optB88-vdW run on Hf2ZrSe4Te2 [P3m1] finished: electronic density of states near the Fermi level (within about 0.2 eV) = 0.191 states/eV per atom
GGA-PBEsol run on Ta2WMo2 [Fmmm], uniaxial [001] strain of -0.8% finished: electronic density of states near the Fermi level (within about 0.2 eV) = 0.547 states/eV per atom, energy difference ΔE with respect to the unstrained lattice = 0.876 meV per atom, uniaxial stress σ (positive in tension) = -2.162 GPa
r²SCAN run on CsCl-type AlNi finished: electronic density of states near the Fermi level (within about 0.2 eV) = 0.402 states/eV per atom, average electron speed at the Fermi level = 7.508 10⁵ m/s
GGA-PBE run on HfMoS4, atomically thin sheet finished: electronic density of states near the Fermi level (within about 0.2 eV) = 0.525 states/eV per atom
GGA-PBE run on AlCo [Pm-3m], constrained to the HfCo lattice (remark: doubtful) finished: electronic density of states near the Fermi level (within about 0.2 eV) = 0.826 states/eV per atom, spin polarisation of the electronic states near the Fermi level = 17.55 %
LAK run on NbC (columbium carbide) [P63/mmc] finished: electronic density of states near the Fermi level (within about 0.2 eV) = 0.212 states/eV per atom
GGA-PBEsol run on ordered Hf1.5Zr0.5N [Amm2], 10 GPa finished: electronic density of states near the Fermi level (within about 0.2 eV) = 0.425 states/eV per atom
RPBE run on LiRhPtBi [F-43m] finished: electronic density of states near the Fermi level (within about 0.2 eV) = 0.882 states/eV per atom, average electron speed at the Fermi level = 2.873 10⁵ m/s
GGA-PBEsol run on Ga2NAs [P3m1], 5 GPa finished: electronic density of states near the Fermi level (within about 0.2 eV) = 0.135 states/eV per atom
GGA-PBEsol run on face-centered cubic cobalt metal finished: electronic density of states near the Fermi level (within about 0.2 eV) = 1.140 states/eV per atom, average electron speed at the Fermi level = 3.774 10⁵ m/s, spin polarisation of the electronic states near the Fermi level = -73.04 %, arithmetic mean of the Voigt and Reuss shear moduli = 117.8 GPa, E_Hill = 304.7 GPa, elastic tensor component C11 = 337.7 GPa; vs lab value: Young's modulus 199.7 GPa (β (fcc), 298 K), C11 225 GPa (298 K); Co (ε, hexagonal, P63/mmc): shear modulus 76 GPa
LDA run on ZnAuAg2 [Pmm2] finished: electronic density of states near the Fermi level (within about 0.2 eV) = 0.276 states/eV per atom
rev-vdW-DF2 run on GeMo2SnTe6 [R3], ε_biax = -0.5% in the (0001) plane finished: electronic density of states near the Fermi level (within about 0.2 eV) = 0.474 states/eV per atom, spin polarisation of the electronic states near the Fermi level = 72.98 %, maximum spin magnetic moment on a single atom = 1.872 Bohr magnetons, energy difference ΔE with respect to the unstrained lattice = 0.393 meV per atom, average in-plane normal stress (+ tensile, − compressive) = -0.362 GPa
PBE+D3(BJ) run on NbPtSe2Te2 [P2/m], constrained to the VPtSe2Te2 lattice finished: electronic density of states near the Fermi level (within about 0.2 eV) = 0.592 states/eV per atom
LDA run on AuZr2 [I4/mmm] finished: electronic density of states near the Fermi level (within about 0.2 eV) = 0.539 states/eV per atom, average electron speed at the Fermi level = 4.365 10⁵ m/s
PBE+D3(BJ) run on MoPBr [P-6m2], at 6 GPa finished: electronic density of states near the Fermi level (within about 0.2 eV) = 0.777 states/eV per atom
LDA run on TiSSe [P3m1] finished: electronic density of states near the Fermi level (within about 0.2 eV) = 0.270 states/eV per atom, average electron speed at the Fermi level = 3.708 10⁵ m/s